Simulation summary

1. SrZrO<sub>3</sub> (strontium zirconium oxide) (space group #15): r²SCAN bulk modulus 72 GPa; vs experimental value: SrZrO3 (Pnma): bulk modulus 157 GPa (powder, quoted from McKnight et al. and Knight and Bull)
2. Cs<sub>2</sub>BiCu<sub>3</sub>F<sub>11</sub> (cesium bismuth copper fluoride) (space group #6): r2SCAN+U density 5.12 g/cm³, energy above competing phases 26 meV/atom
3. Cs<sub>10</sub>CrAs<sub>14</sub>O<sub>4</sub>I<sub>2</sub> (space group #1), (1-11) surface plane, spin polarization neglected: r2SCAN+rVV10 (remark: perhaps lowered by a distortion) surface energy 0.2 J/m2
4. AgTaSb<sub>2</sub>S<sub>6</sub> (space group #26): r2SCAN+rVV10 formation energy -0.5 eV/atom
5. TaNbSi<sub>2</sub>N<sub>6</sub> (space group #4): r²SCAN formation energy -1.1 eV/atom
6. Pr<sub>4</sub>Mn<sub>8</sub>GeSi<sub>3</sub>C<sub>4</sub> (space group #6): GGA-PBEsol (remark: 4f moments left out; the magnetic order is undecided) largest atomic moment 1.29 μB, magnetisation 0.01 T, size of the spin polarisation at Fermi level 4 %, lead of parallel spins over the best other order -14 meV per magnetic atom
7. delafossite-type CuNbN<sub>2</sub>: r2SCAN+rVV10 net magnetic moment 0.0 μB/atom
8. Ni<sub>3</sub>AuH (nickel gold hydride) (space group #221): r²SCAN density 12.22 g/cm³, energy above competing phases 74 meV/atom, cohesive energy 3.88 eV/atom, states at Fermi level 0.86 per eV per atom
9. Mg<sub>2</sub>Al<sub>4</sub>ZrSiN<sub>8</sub> (space group #6): r²SCAN volume 11 Å³/atom
10. NaInO<sub>2</sub> (sodium indium oxide) (space group #166): HSE theoretical band gap 3.6 eV; vs experimental value: band gap 3.9 eV (rhombohedral delafossite, powder, diffuse reflectance spectroscopy)
11. Ni<sub>3</sub>TiO<sub>5</sub> (nickel titanium oxide) (space group #147): r2SCAN+U net magnetic moment 0.0 μB/atom
12. Pa<sub>2</sub>GeS (space group #194): r²SCAN bulk modulus 120 GPa
13. Ni3Cu3Te (space group C2/m): r²SCAN density 8.40 g/cm³, energy above competing phases 29 meV/atom, cohesive energy 4.02 eV/atom, states at Fermi level 0.67 per eV per atom
14. intermetallic Sc<sub>2</sub>Zr (space group #194): r²SCAN net magnetic moment 0.3 μB/atom
15. Zr<sub>3</sub>VB<sub>8</sub> (zirconium vanadium boride) (space group #191): r²SCAN bulk modulus 253 GPa
16. Cr<sub>3</sub>O<sub>5</sub> (chromium oxide) (space group #15): HSE theoretical least direct gap 1.41 eV, density 5.02 g/cm³
17. V<sub>3</sub>O<sub>4</sub> (vanadium oxide) (space group #139): r²SCAN formation energy -2.5 eV/atom
18. Mn(SH)Br (space group #31): r2SCAN+rVV10 density 3.76 g/cm³, energy above competing phases -11 meV/atom, cohesive energy 3.40 eV/atom
19. Ni2InAlO5 (space group C2/m): r2SCAN+U volume 10 Å³/atom
20. BiAl3O6 (space group C2/c): r2SCAN+rVV10 formation energy -2.8 eV/atom
21. Ga<sub>4</sub>Bi<sub>3</sub>As (gallium bismuth arsenide) (space group #215), (110) surface plane: r2SCAN+rVV10 surface energy 0.5 J/m2
22. intermetallic FeRh<sub>2</sub> (space group #139): PBEsol+DMFT at 600 K with a fixed double counting, paramagnetic paramagnet's gap by DMFT 0.0 eV, largest instantaneous local moment along one axis by DMFT 2.69 μB, paramagnet's largest lasting local moment along one axis by DMFT 2.32 μB
23. Mg<sub>2</sub>(CH<sub>2</sub>O<sub>2</sub>N)(BO<sub>3</sub>) (space group #40), (010) surface plane: r2SCAN+rVV10 surface energy 0.6 J/m2
24. BiFe<sub>2</sub>SbO<sub>6</sub> (space group #36): r2SCAN+U largest atomic moment 3.77 μB, lead of parallel spins over the best other order -157 meV per magnetic atom
25. Ca<sub>2</sub>TaWO<sub>6</sub> (calcium tantalum tungsten oxide) (space group #14): HSE theoretical least direct gap 1.60 eV
26. intermetallic ZrPt<sub>3</sub> (space group #166): MS2 net magnetic moment 0.0 μB/atom
27. CaNi<sub>3</sub>Se<sub>4</sub> (calcium nickel selenide) (space group #63): r²SCAN net magnetic moment 0.0 μB/atom
28. MgTi<sub>3</sub>O<sub>6</sub> (magnesium titanium oxide) (space group #146): r²SCAN shear modulus 79 GPa, Young's modulus 209 GPa
29. Ti<sub>7</sub>B<sub>3</sub> (titanium boride) (space group #193): r²SCAN theoretical band gap 0.0 eV
30. ZrRu2O6 (space group Pmn21): r²SCAN density 6.38 g/cm³, energy above competing phases 49 meV/atom, cohesive energy 5.92 eV/atom, states at Fermi level 0.25 per eV per atom
31. Cu<sub>2</sub>Au<sub>2</sub>O<sub>3</sub> (copper gold oxide) (space group #141): r2SCAN+rVV10 density 10.29 g/cm³, cohesive energy 3.95 eV/atom
32. CrNbVO<sub>6</sub> (chromium niobium vanadium oxide) (space group #113), double counting: following, bands: r2scan, kelvin: 600: r2SCAN+DMFT at 600 K, paramagnetic paramagnet's largest lasting local moment along one axis by DMFT 2.90 μB